InGa₃Se₂S₂ (#156), silicon atom occupying a gallium lattice site (next to 1 Ga and 3 S), 1 in every 12 substituted | PBE+D3(BJ) | cell length a 3.763 Å | c 15.79 Å | ⟨dNN⟩ (dopant site, 4-fold coordination) 2.274 Å | relative change in mean atomic volume -0.277 %
CsHgBr₃ (#194) | PET-MAD-S 1.6 (machine-learned potential) | heat of formation -1.30 eV per atom
δ′-Ti₂N, (110) slab, d_slab = 5.8 Å | PBEsol | specific surface energy 3.00 J m⁻²
HfPtS4 (C2/m) | r2SCAN+D3(BJ) | Voigt–Reuss–Hill shear modulus 19.53 GPa | Hill-averaged Young's modulus 49.92 GPa | VRH Poisson's ratio 0.278
Be₂Cu (#227), zinc atom occupying a copper lattice site, 1 in every 8 substituted | PBE | substitution energy E_sub 0.26 eV
wakefieldite (YVO₄), (110) slab, d_slab = 7.5 Å | LDA+U | ionisation energy 7.58 eV
HfSn₂S₄Se₂, neutral selenium vacancy (next to 3 Sn) in a sheet, 27-atom host supercell, chemical potentials taken from the elemental phases | PBE | formation enthalpy 0.80 eV
ScGa3C3 (P-6m2), (11-20) surface, 8.6 Å film | r2SCAN+D3(BJ) (remark: doubtful: it includes the strain energy of another functional's geometry) | specific surface energy 0.01 J m⁻²
pyrite-type PtSb₂ (#205), (001) slab, d_slab = 9.8 Å | PBE | near-Fermi-level density of states (DOS, window half-width ≈ 0.2 eV) 0.369 states/eV per atom
CaMoO₄, (001)-oriented film, ≈8 Å thick, O → Se substitution at the outermost O sites | PBEsol | average nearest-neighbour interatomic distance 1.994 Å | vertical height h between the lowest and highest atoms 9.194 Å | separation between a replacement atom and the closest atom in the rest of the thin film 2.300 Å
FeMoAs₂ (#31) | PET-OMat-S (machine-learned potential) | cell volume per atom 15.5 Å³/atom
K2MnS2 (Ibam), Ba substituting for K, 12.5% Ba | PBEsol | total spin magnetic moment of the cell 19 μ_B | largest on-site spin moment 3.916 μ_B
In₂GaAs₃ (#119), (100) slab, d_slab = 6.3 Å | PBEsol | electron affinity (EA) 4.66 eV
Sc₂InN₃ (#12), (100) slab, d_slab = 14.2 Å | LDA | average nearest-neighbour interatomic distance 2.174 Å | distance between the top and bottom atomic planes of the slab 12.63 Å | shortest nearest-neighbor distance 2.098 Å
Sb₄Se₃Te₃ (#12) | PET-OMAD-S (machine-learned potential) | bulk modulus B 32 GPa
RhAl₂ (#123), neutral rhodium vacancy, cell size N_atoms = 24 | LDA | near-Fermi-level density of states (DOS, window half-width ≈ 0.4 eV) 0.405 states/eV per atom
CaN₂ (#139), (100) slab, d_slab = 3.6 Å | PBE+D3 | workfunction 2.94 eV
dhcp Pd, (0001) slab, d_slab = 15.8 Å | PBEsol | workfunction 5.39 eV [experimental value: Pd (Fm-3m): work function 5.1 eV (clean surface in vacuum)]
Al₂O₃ (#160), (112̄0) slab, d_slab = 9.1 Å | r2SCAN | electron affinity (EA) 2.85 eV [experimental value: Al2O3 (phase not stated): electron affinity 1.92 eV]
Fe₂Co₃ (#139), zinc atom occupying an iron lattice site, Zn doping level: 10% | PBE | near-Fermi-level density of states (DOS, window half-width ≈ 0.4 eV) 0.785 states/eV per atom | electron spin polarization in an energy window around EF -57.38 % | total spin magnetic moment of the cell 49 μ_B | largest on-site spin moment 2.720 μ_B
TaWN₂ (#187), (112̄0) slab, d_slab = 7.2 Å | PBEsol | near-Fermi-level density of states (DOS, window half-width ≈ 0.2 eV) 0.430 states/eV per atom
GaN, (110)-oriented film, film thickness ~11 Å | PBE0@PBE | computed smallest valence-to-conduction band gap at the same k-point 3.514 eV
rutile SnO2 (P42/mnm), (110) surface, 13.5 Å film | TPSS | ionisation energy 7.53 eV [experimental value: SnO2 (rutile, P42/mnm): ionisation energy 8.5 eV]
CdZn₃S₂Se₂ (#156), indium atom occupying a zinc lattice site (site 1 of 3), In doping level: 16.7% | PBE (remark: doubtful) | total spin magnetic moment of the cell 0.463 μ_B | largest on-site spin moment 0.071 μ_B
TlI (Fm-3m), (001) surface, 3.6 Å film | SCAN (remark: doubtful: it includes the strain energy of another functional's geometry) | specific surface energy 0.15 J m⁻²
Ca₃MgOF₆ (#31) | LDA | alloy formation enthalpy from the P42/nmc parent compounds Mg₄OF₆ and Ca₄OF₆ 28.47 meV/atom
MgGeBr₆ (#146) | r2SCAN | computed VBM–CBM gap 1.74 eV
omega-WB₂, neutral boron vacancy (site 1 of 3), in the boron-rich limit, using a cell of 48 atoms | PBEsol | formation enthalpy 2.71 eV
trigonal Se | PBE+D4 | computed width of the largest electronic gap close to EF 0.454 eV | computed energy gap between occupied and unoccupied states 0.454 eV [experimental value: band gap 1.74 eV (hexagonal, 300 K, direct)]
Zn2SSe (R3m), (11-20) surface, 7.8 Å film | PBEsol | average nearest-neighbour interatomic distance 2.305 Å | distance between the top and bottom atomic planes of the slab 6.430 Å | shortest nearest-neighbor distance 2.254 Å
ZrAsBr, oxygen atom occupying a bromine lattice site in a sheet, 1 in every 12 substituted | LDA (remark: doubtful) | ⟨dNN⟩ (dopant site, 3-fold coordination) 2.085 Å
Li₂AgCd (#216), (100) slab, d_slab = 6.9 Å | rev-vdW-DF2 | computed VBM–CBM gap 0.00 eV